First-principles data

Crystal; Symmetry; System; Theory; Remark; Calculated lowest direct band-gap energy E_dir [eV]; expt.
BaCaHf2O6 (barium calcium hafnium oxide); P4/mmm; lattice parameters set to BaSrHf2O6 values; HSE06@PBE; -; 5.746; -
Li2Co3TaO8 (lithium cobalt tantalum oxide); R-3m; -; hybrid DFT (HSE06); -; 3.861; -
cubic TiSrO3; Pm-3m; pressurized to 4 GPa; HSE03; -; 3.346; TiSrO3 (cubic perovskite, Pm-3m) at ambient pressure: smallest direct gap 3.75 eV
Ba3ZrTi2O9 (barium zirconium titanium oxide); P4mm; -; WC; -; 2.023; -
Ga2In2SSe3; P3m1; -; PBE0@PBE; -; 1.702; -
β-quartz GeO2; P6222; -; HSE06@PBE; -; 4.889; GeO2 (rutile, P42/mnm): band gap 4.68 eV
GeSb2Te4; -; sheet, +4% uniaxial strain along a shortest lattice vector, other dimensions held; rSCAN; -; 0.417; -
Ge2PBr; -; 2D slab, ε_biax = -1% in plane; GLLB-SC; -; 1.808; -
1T-ZrS2; P-3m1; lattice parameters set to SnS2 values; DFT (LDA); -; 1.297; -
Bi3SbSe3Te3; R3m; -; r²SCAN+D4; -; 0.549; -
Cd2Zn2S3Se; P3m1; -; HSE06@PBE; -; 2.276; -
HfO2 (hafnium oxide); P42/nmc; +3% (001) biaxial strain, out-of-plane dimension fixed; PBE0@PBE; -; 6.890; unstrained HfO2 (monoclinic, P21/c): smallest direct gap 5.61 eV (powder, 300 K, diffuse reflectance)
SnSe (tin selenide); -; 2D slab; rSCAN; -; 1.692; -
rhombohedral GeSe; -; -; GW (G0W0 from PBE); doubtful: the step to a band edge, which was taken from another method's bands, may not hold here; 0.242; GeSe (orthorhombic layered, Pnma): smallest direct gap 1.21 eV (300 K, photoreflectance)
Li2SrTa2O7 (lithium strontium tantalum oxide); I4/mmm; -; DFT (PBEsol); -; 2.530; Li2SrTa2O7 (Cmcm): optical gap 3.9 eV (roughly, at an unstated temperature, by diffuse reflectance, on a powder)
SbSeI; Pnma; +2.4% equibiaxial strain in (100); HSE06@PBE; -; 1.964; -
MgHgSe2; P-6m2; -; DFT (LDA); -; 0.282; -
wurtzite GaP; P63mc; under uniaxial strain of +2.4% in the [11-20] direction; PBE0@PBE; -; 2.430; GaP (P63mc): band gap 2.19 eV (nanostructure, film, 10 K, photoluminescence excitation)
ordered Sn0.5Si0.5O2; C2; -1.5% equibiaxial strain in (100); HSE06@PBE; -; 4.202; -
AlNO4; I-4; -; GW (G0W0 from PBE); -; 9.086; -
Ba3SnTi2O9 (barium tin titanium oxide); Cmmm; -; PBE0; -; 4.595; -
MgScAlO4 (magnesium scandium aluminum oxide); R3m; -; revTPSS; -; 4.214; -
ordered Ge0.5Si0.5O2; I41md; under uniaxial strain of +0.75% in the [001] direction; PBE0@PBE; -; 5.670; -
ordered AlP0.5Sb0.5; P-4m2; under uniaxial strain of +2.4% in the [100] direction; r²SCAN+SOC; -; 0.727; -